AlCu2InO4 (space group P-3m1) by r2SCAN+D3(BJ) → B0 161 GPa
galena (PbS) (space group Fm-3m, No. 225) by SCAN → B0 59 GPa [measured: bulk modulus 51 GPa (alpha, rock salt (B1), angle-dispersive powder XRD in DAC)]
Pd2Co2GeSi3 (space group Pm, No. 6) by PET-OMat-S (machine-learned potential) → B0 159 GPa
TaRuAgCo (space group Pmmm, No. 47) by PET-OMat-S (machine-learned potential) → B0 201 GPa
GaP (space group P63/mmc) by optB88-vdW → B0 39 GPa [measured: GaP (zincblende, F-43m): bulk modulus 88.7 GPa]
PbSnS2 (space group P4/mmm), on the lattice of PbSnSe2 by PET-OMat-S (machine-learned potential) → B0 35 GPa
SnPbGe2 (space group P-4m2, No. 115) by PBEsol → B0 47 GPa
CaBGeP (space group P4/nmm) by MACE-MPA-0 (machine-learned potential) → B0 56 GPa